Computed values

antifluorite disodium sulfide (space group Fm-3m, cubic); DFT (PBE); unit cell dimension a: 6.561 Å; mass density: 1.835 g/cm3; mean nearest-neighbor separation: 2.841 Å; shortest interatomic distance involving Na: 2.841 Å [experiment: a = 6.53 Å (fluorite, X-ray diffraction), density = 1.856 g/cm³ (C1)]
GaSbP2 (space group P-4m2), on the lattice of GaAlP2; DFT (PBEsol); mean nearest-neighbor separation: 2.304 Å; average distance from the Sb site to its 4 nearest neighbors: 2.502 Å
LaYCu2Sb4 (space group P4mm), +1.2% uniaxial strain along [100]; MACE-MPA-0 (machine-learned potential); volume: 24.3 Å^3/atom
VTa2NbO8 (space group Cmm2, orthorhombic); SevenNet-0 (machine-learned potential); lowest q = 0 optical phonon frequency ν_opt (minus sign if imaginary): 68.72 cm^-1
Li2CdSiSe4 (space group I-4, tetragonal); DFT (PBEsol); CBM effective mass: 0.25 mₑ
CuAlTi2O6 (space group R3, rhombohedral), +1.2% biaxial strain parallel to (0001); rigid-ion Morse (force field); volume: 9.7 Å^3/atom
ZrSnHf2Si4O16 (space group Immm, orthorhombic); r2SCAN+D3(BJ)-ATM; mh* (harmonic average over directions): 1.628 mₑ
TiNbCo6 (space group P-6m2, hexagonal); r2SCAN meta-GGA (remark: doubtful); magnetic moment: 0.61 μB/atom
SiGe (space group Pmna, orthorhombic), -3% biaxial strain parallel to (001); r2SCAN meta-GGA (remark: without LO-TO splitting); highest optical phonon frequency at Γ: 521 cm^-1 [experiment: Si0.5Ge0.5 (diamond-type random alloy, Fd-3m): highest zone-centre phonon = 490 cm⁻¹ (film, 300 K, Raman scattering)]
Si2GeO6 (space group C2); DFT (PBEsol); volume: 13.1 Å^3/atom
InAlAs2 (space group P3m1), +1.2% uniaxial strain along [0001]; DFT (PBEsol); mh* (harmonic average over directions): 0.114 mₑ; strain energy per atom: 1.281 meV atom⁻¹; axial stress under uniaxial loading (tensile positive): 1.354 GPa
rhombohedral Bi (space group R-3m); DFT (PBEsol); volume: 34.4 Å^3/atom [experiment: volume = 35.39 Å³/atom (diffraction)]
WReS2Se2 (space group P-6m2, hexagonal); DFT (PBEsol) (remark: doubtful: it includes the strain energy of another functional's geometry); ΔHf: -0.52 eV atom⁻¹
antifluorite Li2Te (space group Fm-3m); r2SCAN meta-GGA; calculated lowest direct band-gap energy E_dir: 3.784 eV
hexagonal lanthanum trichloride; revPBE+D3; volume: 26.5 Å^3/atom
PbRu2TiO6 (space group R3, rhombohedral); CHGNet 0.3.0 (machine-learned potential); G_VRH: 23.02 GPa; isotropic Young's modulus in the Voigt–Reuss–Hill (VRH) scheme: 65.52 GPa; single-crystal elastic constant C11: 209.8 GPa; single-crystal elastic constant C12: 156.7 GPa; single-crystal elastic constant C13: 121.5 GPa; single-crystal elastic constant C33: 135.4 GPa